| Crystal | Space group | System | Method | Remark | Result | experiment |
|---|---|---|---|---|---|---|
| BaCa3Ge8 | R32 | -1.5% uniaxial strain along [0001] | DFT-r2SCAN | - | average lateral strain 0.350 % | - |
| Ga2Al5As2Sb5 | R3m | - | DFT (LDA) | doubtful: the gap is so narrow that the bands may be inverted | electron effective mass 0.08 mₑ | - |
| AlLa | Pm-3m | - | DFT-r2SCAN | - | ρ 4.974 g cm⁻³; mean distance to the closest neighbouring atom 3.301 angstrom; a 3.812 angstrom; average distance from the Al site to its 8 nearest neighbors 3.301 angstrom | AlLa (Cmcm): density = 5.145 g/cm³ (X-ray density) |
| Al3NP2 | Imm2 | - | SevenNet-0+D3(BJ) (machine-learned potential) | - | compression modulus 97 GPa | - |
| calcium zinc oxysulfide | P6_3mc | -0.75% uniaxial deformation along [11-20] | DFT-r2SCAN | - | theoretical minimum direct energy gap 3.378 eV | unstrained CaZnOS (P63mc): band gap = 4.27 eV (powder, diffuse reflectance) |
| V3Fe | Pm-3n | - | DFT-r2SCAN | without LO-TO splitting | highest phonon wavenumber at q = 0 (without LO–TO splitting) 369 cm⁻¹ | - |
| Na2LiTlI4 | Cmmm | -1% (010) biaxial strain | DFT (LDA) | - | V/N 30.6 A^3/atom | - |
| RbNaTeBr4Cl2 | C2 | - | HSE12 | - | V/N 37.9 A^3/atom | - |
| lithium hexafluorogermanate | P-31m | - | DFT-HSE06 | - | theoretical energy gap 8.84 eV | - |
| La2SeSF2 | Imm2 | - | DFT-r2SCAN | - | V/N 20.7 A^3/atom | - |
| YScAsTe | R3m | - | HISS | - | theoretical energy gap 0.00 eV | - |
| TiTa2Si2C5 | P3m1 | - | HSEsol | - | V/N 12.1 A^3/atom | - |
| Ca3STe2 | I4/mmm | - | DFT-r2SCAN | doubtful | electron effective mass 0.37 mₑ | - |
| InCdBiBr2Cl4 | C2 | - | r2SCAN+SOC | - | theoretical energy gap 1.98 eV | - |
| TiAuGa2 | P4/mmm | using the TiAuAl2 cell parameters | BLYP | without LO-TO splitting | highest phonon wavenumber at q = 0 (without LO–TO splitting) 214 cm⁻¹ | - |
| Fr2WOCl5 | I4mm | - | DFT-HSE06 | - | shear modulus (VRH average) 4.41 GPa; Young's modulus E in the Hill approximation 11.38 GPa; C11 13.11 GPa; C12 5.62 GPa; C13 7.03 GPa; C33 15.87 GPa | - |